Calculated properties

* Ta2W2MoN5 (P3m1): PBEsol+DMFT largest long-lived d-shell local moment in the paramagnetic state 0.122 μB, largest instantaneous d-electron local moment 1.701 μB, effective mass enhancement 1.045
* LaThSe4Cl4 (C2): rev-vdW-DF2 DOS near EF (about ±0.4 eV) 0.132 states/eV per atom
* Cs2NaZnF6 (Fm-3m): DFT-LDA (remark: doubtful: the average over energy may be far from the value at the Fermi level itself, and can even change the other way) DOS near EF (about ±0.2 eV) 0.966 states/eV per atom
* silver(I) hexafluoroantimonate (AgSbF6) (R-3): GW (G₀W₀@r2SCAN) calculated E_gap 5.06 eV
* Zn3Y (Pm-3m): WC mean atomic volume 18.1 A^3/atom; vs observed: Zn3Y (Pnma): volume 18.62 Å³/atom (diffraction)
* Ba2Pb2P2O (I4/mmm): MACE-MPA-0 (machine-learned potential) B0 51 GPa
* CsLi2BiBr6 (R-3): r2SCAN+D4 calculated smallest valence-to-conduction band gap at the same k-point 3.873 eV
* ordered InAsS0.5Te2.5 (R3m), using the Bi2As2STe5 cell parameters: r2SCAN+rVV10 lowest zone-centre optic mode frequency (negative when imaginary) -27.73 cm-1